At the DFT (r2SCAN) level, V<sub>4</sub>CN (P2<sub>1</sub>/c) shows a V/N of 11 Å3/atom.
According to r2SCAN+rVV10, Rb<sub>2</sub>OsBr<sub>5</sub>Cl (I4mm) has a V/N of 30 Å3/atom.
Experiment gives K3Fe5F15 (Pba2) a volume of 13.96 Å³/atom (diffraction). According to r2SCAN+U, K<sub>3</sub>Fe<sub>5</sub>F<sub>15</sub> (Pbam) has a V/N of 14 Å3/atom.
According to DFT (r2SCAN), ZnTi(BO<sub>3</sub>)<sub>2</sub> (P2<sub>1</sub>/c) has a V/N of 9 Å3/atom.